Simulation summary

## γ''-NbNi3 (I4/mmm), +2% uniaxial strain along [001]
MS-PBEl results
volume per atom: 12.1 Å3/atom
experiment: unstrained NbNi3 (I4/mmm): volume = 12.14 Å³/atom (diffraction)

## PbTi2 (P6_3/mmc)
LDA results
volume per atom: 17.8 Å3/atom

## GaLaSiN (P4/nmm)
HISS results
volume per atom: 17.6 Å3/atom

## Sn2Ag2Ba (I4/mmm)
r2SCAN results
volume per atom: 27.0 Å3/atom
experiment: volume = 26.26 Å³/atom (diffraction)

## AlHCl (I4/mmm)
WC results
volume per atom: 22.4 Å3/atom

## BaLiN (P4_2/mmc)
PBEsol results
volume per atom: 20.1 Å3/atom

## greenockite (CdS), +1% uniaxial deformation along [0001]
SCAN results
volume per atom: 25.2 Å3/atom
experiment: unstrained CdS (P63mc): volume = 25.12 Å³/atom (diffraction)

## scheelite-type VLuO4, at p = 20 GPa
LDA results
volume per atom: 9.9 Å3/atom
experiment: VLuO4 (I41/amd) at ambient pressure: volume = 12.80 Å³/atom (298 K, diffraction)

## SrO2 (I4/mmm)
r2SCAN results
volume per atom: 13.9 Å3/atom
experiment: volume = 13.76 Å³/atom (diffraction)

## AlGa3As2Sb2 (Pmm2), -0.8% (100) biaxial strain
rev-vdW-DF2 results
volume per atom: 26.6 Å3/atom

## In4GaAs2Bi3 (R3m)
HISS results
volume per atom: 32.2 Å3/atom

## Cu2SiO4 (I-42d), +1.6% (001) biaxial strain
r2SCAN results
volume per atom: 11.2 Å3/atom

## AgLaOSe (P4/nmm)
MS1 results
volume per atom: 20.0 Å3/atom

## Ag2La2O5 (C2/m), -3% (100) biaxial strain
r2SCAN results
volume per atom: 14.7 Å3/atom

## CuLa3Ge3 (Imm2), -3% (001) biaxial strain
PBEsol results
volume per atom: 23.0 Å3/atom

## AlSiP (Cm)
PBEsol results
volume per atom: 20.4 Å3/atom